DFT results

crystal	symmetry	case	method	remark	result	experiment
Mo2 Ta1 Ti1	Cmmm	-	EAM (force field)	-	bulk modulus 198 GPa	-
Mo9 Ta1 Ti2	Immm	-	PBEsol	-	volume 15.4 Å³/atom	-
SrCaAg2	Amm2	-	HSE06	doubtful: it includes the strain energy of another functional's geometry	formation energy -0.27 eV/atom	-
Hf1 Se5 Sn1 Te1 Zr1	Cm	-	HSE06+D3(BJ)	doubtful: it includes the strain energy of another functional's geometry	energy of mixing from Hf2ZrSe5Te and Sn2ZrSe5Te in the Cm structure 21.67 meV/atom	-
ordered InAs0.25Sb0.75	Pmm2	-	PET-OMat-S (machine-learned potential)	-	volume 34.7 Å³/atom	-
Ir2Si	I4/mmm	on the lattice of Pt2Si	SCAN	-	density of states within about 0.2 eV of the Fermi level 0.783 states/eV per atom; mean Fermi velocity 6.989 10⁵ m/s	-
SrCdC2N4	Cmcm	-	PBEsol	-	formation energy -0.39 eV/atom	-
Hg1 O3 Zn2	R-3m	-	HSE06	-	calculated smallest direct gap 2.249 eV	-
Pb2 Se3 Zn1	P-3m1	-	r²SCAN	-	formation energy -0.58 eV/atom	-
Cd3HgZn2Te6	Cm	+1% biaxial strain in the (100) plane	PET-MAD-S 1.6 (machine-learned potential)	-	energy relative to the unstrained cell 0.907 meV/atom; mean in-plane stress, positive in tension 0.431 GPa	-
Cs2AgBiCl6 double perovskite	Fm-3m	-2.4% biaxial strain in the (001) plane	r2SCAN+D3(BJ)-ATM	without LO-TO splitting	highest zone-center phonon 301 cm-1	unstrained Cs2AgBiCl6 (Fm-3m): highest zone-centre phonon 282 cm⁻¹ (powder, Raman)
ordered AgBS0.5Se1.5	C2	-	LDA	-	electron effective mass 0.31 m_e	-
ordered Hf0.5Ti0.5Fe5	C2/m	-	AM05	doubtful: it includes the strain energy of another functional's geometry	formation energy -0.06 eV/atom	-
Sn7GeAs8Se8	P2	at 4 GPa	r2SCAN+D3(BJ)	-	volume 25.5 Å³/atom	-
ordered Cd0.75Zn0.25O	P-43m	-0.5% isotropic strain within the (110) plane	MACE-MPA-0+D3(BJ) (machine-learned potential)	-	energy relative to the unstrained cell 0.276 meV/atom; mean in-plane stress, positive in tension -0.578 GPa	-
Ga2 Ge1 Te4	R-3m	-	LDA	-	formation energy -0.16 eV/atom	-
In2 Nb1 V5	I4/mmm	-	HISS	-	calculated band gap 0.00 eV	-
ScGe2NbO8	I-4	-	LDA	doubtful: it includes the strain energy of another functional's geometry	formation energy -2.70 eV/atom	-
Al5 In1 Sb6	R3	-	r²SCAN	-	elastic constant C33 114.1 GPa; elastic constant C44 24.25 GPa; Poisson's ratio (Hill average) 0.264; Vickers hardness (empirical estimate) 4.524 GPa; longitudinal speed of sound in a polycrystal 4.577 km/s; transverse speed of sound in a polycrystal 2.591 km/s	-
Ge1 Hf1 O8 Si2	Cmmm	-	r²SCAN	without LO-TO splitting	highest zone-center phonon 912 cm-1	-
CoTiO3	R-3	-	r²SCAN	-	volume 10.2 Å³/atom	volume 10.31 Å³/atom (diffraction)
Cl1 Po1	C2/m	-	optPBE-vdW	-	volume 32.8 Å³/atom	-
O1 Y3	R-3c	-	r²SCAN	-	volume 23.3 Å³/atom	-
Cu2 Mg1 Se1 Si1 Te3	Cm	+0.75% isotropic strain within the (001) plane	PBEsol	without LO-TO splitting	highest zone-center phonon 363 cm-1	-
As1 Bi1 Mg2 Sr1	P3m1	constrained to the CaMg2AsBi lattice	B3PW91	-	calculated band gap 1.72 eV	-
Cd3Zn2Se2Te3	Imm2	-1% biaxial strain in the (010) plane	PBEsol	without LO-TO splitting	highest zone-center phonon 197 cm-1	-
Al1 Co1 Mn2	F-43m	-	HSE06	-	volume 13.2 Å³/atom	-
ordered Hf0.5Ti0.5Al	Cmmm	-	WC	-	density of states within about 0.4 eV of the Fermi level 0.823 states/eV per atom	-
Hf2Sn	Cmmm	+1% biaxial strain in the (100) plane	HSE06	-	lowest optical phonon at the zone centre (negative if imaginary) 84.80 cm⁻¹	-
Hf2 S2 Se4 Zr1	P3m1	-	HSE06+D3(BJ)	-	calculated smallest direct gap 1.647 eV; hole mass (harmonic mean over directions) 0.275 m_e; shear modulus (Hill average) 32.29 GPa; Young's modulus (Hill average) 77.87 GPa; elastic constant C11 139.5 GPa; elastic constant C12 26.23 GPa	-
Ge1 O8 Zr3	I-42m	-	HISS	-	calculated band gap 6.61 eV	-
ordered Sc0.75Al0.25N	I4/mmm	under 2.5 GPa	PBEsol	without LO-TO splitting	highest zone-center phonon 605 cm-1	-